According to r2SCAN-L, gold at the molybdenum position (AuMo) in molybdenum hemicarbide (Mo<sub>2</sub>C) in P-31m, no. 162 (1 of 18 replaced) has a density of states within about 0.4 eV of the Fermi level of 0.611 states/eV per atom. According to HISS, silver at the platinum position (AgPt) (next to 4 Mg and 8 Pt) in MgPt<sub>3</sub> intermetallic in Cmmm, no. 65 (2.78% Ag doping) has a density of states within about 0.4 eV of the Fermi level of 0.463 states/eV per atom. At the PBEsol level, CuAl2-type iron digermanide shows a density of states within about 0.4 eV of the Fermi level of 0.562 states/eV per atom, a spin polarisation near the Fermi level of -31.57 % and a largest spin moment on one atom of 1.162 μB. As measured, it has an ordered moment of 1.2 μB (tetragonal Al2Cu type, for Fe). According to vdW-DF-C09, Co<sub>4</sub>PtNi<sub>15</sub> intermetallic in P4/mmm, no. 123 has a density of states within about 0.4 eV of the Fermi level of 1.402 states/eV per atom, a spin polarisation near the Fermi level of -65.81 % and a largest spin moment on one atom of 1.649 μB. According to HSE06, a neutral ruthenium-on-tantalum antisite defect (RuTa) in Hf<sub>3</sub>TaRu<sub>2</sub> intermetallic in P4/mmm, no. 123 (24-atom host supercell) has a density of states within about 0.4 eV of the Fermi level of 0.476 states/eV per atom. According to r2SCAN, a neutral magnesium-on-indium antisite defect (MgIn) (next to 12 In) in MgIn<sub>7</sub> intermetallic in Fm-3m, no. 225 (32-atom host supercell) (remark: doubtful) has a density of states within about 0.4 eV of the Fermi level of 0.471 states/eV per atom. At the SCAN+rVV10 level, Pb substituting for As (5-fold site) in Ca2Ni3As4 in P4mm (1 in 16) shows a density of states within about 0.4 eV of the Fermi level of 0.483 states/eV per atom. According to mBEEF, manganese at the cobalt position (MnCo) in Co<sub>2</sub>Al<sub>3</sub> intermetallic in I4/mmm, no. 139 (1 of 10 replaced) has a density of states within about 0.4 eV of the Fermi level of 0.258 states/eV per atom, a spin polarisation near the Fermi level of 29.49 %, a net spin moment of the cell of 9.506 μB and a largest spin moment on one atom of 3.215 μB. At the r2SCAN level, a neutral scandium-on-gallium antisite defect (ScGa) (site 1 of 3) in scandium gallium germanide Sc<sub>4</sub>Ga<sub>3</sub>Ge in Pmm2, no. 25 (32-atom host supercell) shows a density of states within about 0.4 eV of the Fermi level of 0.676 states/eV per atom. At the PBEsol level, Ag2In in Pnma shows a density of states within about 0.4 eV of the Fermi level of 0.280 states/eV per atom. According to N12, a neutral O interstitial in Sr2MgAu4Ge3 in P-4m2 (30-atom cell) has a density of states within about 0.4 eV of the Fermi level of 0.386 states/eV per atom. At the PBEsol level, Pd8Zn2P in P4/mmm shows a density of states within about 0.4 eV of the Fermi level of 0.684 states/eV per atom.